Task: estimate the rev-vdW-DF2 result for titanium disulfide (TiS2) in P-3m1.
Answer: atomic volume 19 Å³/atom
When it is measured, the volume is 19.14 Å³/atom (diffraction).

Task: estimate the PET-OMat-S (machine-learned potential) result for PdPb2 in I4/mcm (+4.5% biaxial strain in the (001) plane).
Answer: atomic volume 25 Å³/atom
Measurements on unstrained PdPb2 (I4/mcm) find a volume of 22.95 Å³/atom (diffraction).

Task: estimate the GGA-PBE result for perovskite barium stannate.
Answer: atomic volume 15 Å³/atom
Measurements on BaSnO3 (Pm-3m) find a volume of 13.87 Å³/atom (diffraction).

Q: What does MACE-MPA-0 (machine-learned potential) give for CoCu6Pt in P-6m2?
A: The atomic volume is 12 Å³/atom.

Q: What does GGA-PBE give for O8Si2TaY in I-4m2?
A: The atomic volume is 11 Å³/atom.

Task: estimate the MACE-MPA-0 (machine-learned potential) result for cadmium telluride (CdTe) in P63/mmc.
Answer: atomic volume 29 Å³/atom
When CdTe (F-43m) is measured, the volume is 34.01 Å³/atom (diffraction).

Q: What does r2SCAN meta-GGA give for rock-salt scandium antimonide in Fm-3m?
A: The atomic volume is 25 Å³/atom.
In experiments on it, the volume is 25.05 Å³/atom (diffraction).

Q: What does PBE+D3(BJ) give for GeP2Pb in P3m1 (biaxially strained by -3.6% in the (0001) plane)?
A: The atomic volume is 25 Å³/atom.

Task: estimate the DFT-LDA result for AgCoCu2 in P4/mmm (at p = 7.5 GPa).
Answer: atomic volume 12 Å³/atom

Task: estimate the PBE+D3(BJ) result for SiF4 in I4/mmm (at 2 GPa).
Answer: atomic volume 11 Å³/atom
Measurements on SiF4 (I-43m) at ambient pressure find a volume of 15.83 Å³/atom (diffraction).

Q: What does GGA-PBEsol give for MoNbSi6Ta in P2 (+1% uniaxial deformation along [001])?
A: The atomic volume is 14 Å³/atom.

Q: What does GGA-PBEsol give for HfZrNb2O8 in Pm (-1.5% uniaxial strain along [001])?
A: The atomic volume is 11 Å³/atom.

Task: estimate the revPBE result for SbGa2AlN4 in P-42m.
Answer: atomic volume 14 Å³/atom

Task: estimate the r²SCAN+rVV10 result for gallium telluride (GaTe) in P63mc.
Answer: atomic volume 30 Å³/atom
In the lab, GaTe (C2/m) shows a volume of 29.94 Å³/atom (diffraction).

Task: estimate the r2SCAN meta-GGA result for Al2Ga in P-3m1.
Answer: atomic volume 16 Å³/atom

Q: What does GGA-PBEsol give for CoFe8Ni3 in P-3m1?
A: The atomic volume is 11 Å³/atom.

Q: What does GGA-PBEsol give for cadmium sulfide (CdS) in P63mc?
A: The atomic volume is 25 Å³/atom.
In the lab, CdS (F-43m) shows a volume of 24.81 Å³/atom (diffraction).

Q: What does r2SCAN meta-GGA give for Na2BiAsSnS6 in P3?
A: The atomic volume is 24 Å³/atom.

Q: What does GGA-PBE give for Al2Ta in Cmmm?
A: The atomic volume is 16 Å³/atom.

Task: estimate the SevenNet-l3i5 (machine-learned potential) result for NbSF2 in P4/mmm (-4.5% biaxial strain in the (001) plane).
Answer: atomic volume 19 Å³/atom

Task: estimate the WC result for zinc telluride (ZnTe) in P63mc.
Answer: atomic volume 28 Å³/atom
Measurements on ZnTe (F-43m) find a volume of 28.08 Å³/atom (diffraction).

Q: What does GGA-PBEsol give for BeS in P63/mmc?
A: The atomic volume is 12 Å³/atom.

Task: estimate the GGA-PBEsol result for calcium sulfate (CaSO4) in F-43m (+0.5% uniaxial deformation along [001]).
Answer: atomic volume 25 Å³/atom
As measured, unstrained CaSO4 (Cmcm) has a volume of 12.73 Å³/atom (diffraction).

Task: estimate the GGA-PBE result for PdTi2Zn in P4/mmm (biaxially strained by -1% in the (001) plane).
Answer: atomic volume 16 Å³/atom